Simulation summary

We ran HSE06 on Nb<sub>2</sub>WReTe<sub>8</sub> [Pmm2, No. 25] and found that its calculated VBM–CBM gap is 0.00 eV.
When Ge<sub>4</sub>Se<sub>5</sub>S [C2/m, No. 12] is calculated with r2SCAN-L, the calculated VBM–CBM gap is 0.00 eV.
When BaPd2S4 [P21/m] (-1.6% biaxial strain in the (001) plane) is calculated with r2SCAN, the calculated VBM–CBM gap is 1.03 eV.
When CTe<sub>2</sub> [Pbcn, No. 60] is calculated with GW (G₀W₀@HSE06), the calculated VBM–CBM gap is 2.48 eV.
When BeZnGe<sub>2</sub>N<sub>4</sub> [Ama2, No. 40] is calculated with DD-r2SCANH, the calculated VBM–CBM gap is 3.46 eV.
We ran HSE06 on Co<sub>2</sub>AgS<sub>4</sub> [Fd-3m, No. 227] and found that its calculated VBM–CBM gap is 0.00 eV.
When NbMoCu<sub>3</sub>Al<sub>3</sub> [Pmm2, No. 25] (uniaxial ε_[001] = +2.4%, ε<sub>⊥</sub> = 0) is calculated with OFR2, the calculated VBM–CBM gap is 0.00 eV.
When Ge2Si5C [P3m1] (at 6 GPa) is calculated with HSE06, the calculated VBM–CBM gap is 0.00 eV.
When WSe<sub>2</sub> [P-6m2, No. 187] (under biaxial strain of +3% in the (0001) plane, other dimensions fixed) is calculated with GFN1-xTB (tight binding) (remark: doubtful: it relaxed to a cell whose proportions differ from the given one's by over 8%), the calculated VBM–CBM gap is 1.23 eV. Experiment gives unstrained WSe2 (2H, P63/mmc) a band gap of 1.2 eV (bulk, indirect).
When CrCl<sub>3</sub> [Pm-3m, No. 221] is calculated with BEEF-vdW (remark: not the ground state), the calculated VBM–CBM gap is 0.00 eV. In experiments on CrCl3 (monoclinic layered, C2/m), the optical gap is 3.1 eV (optical transmission).
We ran r2SCAN-L on PtTi<sub>4</sub>Al<sub>5</sub> [P4/m, No. 83] and found that its calculated VBM–CBM gap is 0.00 eV.
When ZrAuGa [P-6m2, No. 187] is calculated with r2SCAN, the calculated VBM–CBM gap is 0.00 eV.
We ran GW (G₀W₀@r2SCAN) on Ba<sub>2</sub>ZnS<sub>3</sub> [Pnma, No. 62] (+0.8% (001) biaxial strain) and found that its calculated VBM–CBM gap is 3.25 eV. When unstrained Ba2ZnS3 (Pnma) is measured, the band gap is 3.18 eV (powder, optical absorption spectrum).
When SrCaMg<sub>4</sub>Cu<sub>4</sub> [P-1, No. 2] is calculated with r2SCAN, the calculated VBM–CBM gap is 0.00 eV.
When Sc<sub>2</sub>TaC<sub>2</sub> [C2/c, No. 15] (-1% (001) biaxial strain) is calculated with HISS+SOC, the calculated VBM–CBM gap is 0.00 eV.
We ran PBEsol on Mg<sub>2</sub>BiI [P4/mmm, No. 123] and found that its calculated VBM–CBM gap is 0.00 eV.
When Fe<sub>2</sub>Pt [P-3m1, No. 164] is calculated with HSE06, the calculated VBM–CBM gap is 0.00 eV.
We ran evGW0@r2SCAN on Al<sub>8</sub>Sb<sub>7</sub>As [Fmm2, No. 42] and found that its calculated VBM–CBM gap is 1.82 eV.
We ran LDA on Co<sub>4</sub>PtCu [P-6, No. 174] and found that its calculated VBM–CBM gap is 0.00 eV.
When WRe<sub>2</sub>S<sub>4</sub>Se<sub>2</sub> [P-6m2, No. 187] is calculated with r2SCAN+D3(BJ), the calculated VBM–CBM gap is 0.00 eV.
When Bi<sub>2</sub>OS<sub>2</sub> [P4/nmm, No. 129] (-2.25% (001) biaxial strain) is calculated with r2SCAN+D3(BJ), the calculated VBM–CBM gap is 1.19 eV. In experiments on unstrained Bi2OS2 (tetragonal layered, CeOBiS2 type, P4/nmm), the band gap is 0.99 eV (powder, diffuse reflectance).
We ran HSE06 on In4AlP3Sb2 [Imm2] (at 4 GPa) and found that its calculated VBM–CBM gap is 1.02 eV.
We ran HSE06 on SrIr<sub>2</sub>Si<sub>2</sub> [I4/mmm, No. 139] and found that its calculated VBM–CBM gap is 0.00 eV.
When Ba<sub>3</sub>Mg<sub>3</sub>In<sub>2</sub>Ga [P-62m, No. 189] is calculated with PBEsol, the calculated VBM–CBM gap is 0.00 eV.
We ran LDA on C<sub>8</sub>H<sub>6</sub>IN [P-1, No. 2] and found that its calculated VBM–CBM gap is 3.01 eV.
When PdAg5 [Cmmm] is calculated with SG4, the calculated VBM–CBM gap is 0.00 eV.
When Ta<sub>3</sub>Os [Pm-3n, No. 223] (under uniaxial strain of -0.75% in the [110] direction) is calculated with HSE06, the calculated VBM–CBM gap is 0.00 eV.
We ran PBE0 on Cs3RbOI2 [Immm] (-1% biaxial strain in the (001) plane) and found that its calculated VBM–CBM gap is 2.65 eV.
When SiMnSe4 [C2/m] (on the lattice of TiMnSe4) is calculated with HSE06, the calculated VBM–CBM gap is 0.00 eV.
When Ta3NbO10 [Cm] (+1.6% biaxial strain in the (001) plane, other dimensions held) is calculated with PBEsol, the calculated VBM–CBM gap is 1.77 eV.
We ran evGW@r2SCAN on Na<sub>2</sub>La<sub>2</sub>SbCl<sub>5</sub> [I4/mmm, No. 139] (at p = 1 GPa) and found that its calculated VBM–CBM gap is 0.23 eV.
We ran LDA on MgZrPd<sub>2</sub> [Cmmm, No. 65] (+3% (100) biaxial strain) and found that its calculated VBM–CBM gap is 0.00 eV.